{"formula": "Gd2S3-type Sc₂O₃", "xc": "r²SCAN", "average electronic part of the relative permittivity": 5.148, "static refractive index n(0) averaged over directions": 2.269, "measured": "Sc2O3 (Ia-3): electronic permittivity = 3.96 (square of refractive index), refractive index = 1.9943 (single crystal, at 589.3 nm, small-prism refractometry)"}
{"formula": "SrPdBr6", "sg": "R-3m", "xc": "PET-MAD-S 1.6+D3(BJ) (machine-learned potential)", "remark": "doubtful: it relaxed to a cell whose proportions differ from the given one's by over 8%", "shear modulus (VRH average) [GPa]": 8.39, "E_Hill [GPa]": 21.55, "elastic stiffness coefficient c11 [GPa]": 17.15, "elastic stiffness coefficient c12 [GPa]": 9.02, "elastic stiffness coefficient c13 [GPa]": 20.51, "elastic stiffness coefficient c33 [GPa]": 61.30}
{"formula": "Ba₂AuN", "sg": "R3̄m", "xc": "r²SCAN", "V/N [Å3/atom]": 28.2}
{"formula": "Ta₂Mo₂Se₅Te₃", "sg": "P3m1", "xc": "r2SCAN+rVV10", "net spin moment [μB per atom]": 0.13}
{"formula": "ZnPbP₂", "sg": "I4̄2d", "case": "+3% biaxial strain parallel to (001)", "xc": "LDA", "calculated band gap Eg [eV]": 0.00}
{"formula": "TaIr₂In", "sg": "I4/mmm", "xc": "LDA", "electronic DOS in a window of about ±0.2 eV centered on the Fermi energy [states/eV per atom]": 0.341, "⟨vF⟩ [10⁵ m/s]": 3.556}
{"formula": "FeSnF₆", "sg": "R3̄", "xc": "GGA-PBEsol", "remark": "without LO-TO splitting", "highest phonon wavenumber at q = 0 (without LO–TO splitting) [cm^-1]": 482}
{"formula": "RbNa2CuS2", "sg": "I4/mmm", "xc": "DD-r2SCANH", "calculated smallest direct gap [eV]": 4.819}
{"formula": "In₂GaBAs₄", "sg": "Pmm2", "xc": "GGA-PBEsol", "Debye temperature from elastic constants [K]": 300.0}
{"formula": "NaZnAsO4", "sg": "I-4", "case": "+2% uniaxial strain along [100]", "xc": "r²SCAN", "c lattice constant [Å]": 7.502, "density [g/cm3]": 3.808, "avg. NN distance rNN [Å]": 1.829, "mean lateral strain ε_lat [%]": -1.185}
{"formula": "PbSnZn2Te4", "sg": "C2/m", "xc": "HSE06", "K0 [GPa]": 49}
{"formula": "AlSe", "sg": "R3m", "xc": "rev-vdW-DF2", "min. optical phonon freq. at Γ (imag. as negative) [cm^-1]": 62.39, "average lattice thermal conductivity at 300 K [W/m-K]": 20.02, "κL (⊥ c, 300 K) [W/m-K]": 29.10, "c-axis component of the lattice thermal conductivity tensor at 300 K [W/m-K]": 1.857, "average κL at 300 K (isotopically pure) [W/m-K]": 22.46}
{"formula": "MgCd₂Zn₂Se₅", "sg": "I4̄m2", "xc": "optB88-vdW", "reciprocal of the direction-averaged inverse hole effective mass [m0]": 0.249}
{"formula": "Li₂TiO₃", "sg": "Cmmm", "xc": "GGA-PBEsol", "V/N [Å3/atom]": 9.1, "measured": "Li2TiO3 (C2/c): volume = 8.86 Å³/atom (diffraction)"}
{"formula": "Ta₄Pd₅Pt", "sg": "Cmmm", "xc": "MACE-MPA-0 (machine-learned potential)", "shear modulus (VRH average) [GPa]": 68.07, "E_Hill [GPa]": 183.0, "ω_max(Γ) of the simulation cell [cm^-1]": 173.5, "formation energy referenced to the I4/mmm phases of Ta₂Pd₃ and Ta₂Pt₃ [meV/atom]": -19.56, "VRH Poisson's ratio": 0.344, "polycrystalline longitudinal elastic wave velocity vl [km/s]": 4.400}
{"formula": "Ta₅Si", "sg": "P2/m", "xc": "GGA-PBEsol", "unit-cell edge length a [Å]": 4.446, "unit-cell edge length b [Å]": 3.423, "c lattice constant [Å]": 7.138, "density [g/cm3]": 15.29, "avg. NN distance rNN [Å]": 2.759, "average distance from Si to its 14 nearest neighbors [Å]": 2.965, "measured": "Ta5Si (hexagonal): density = 12.86 g/cm³ (theoretical density)"}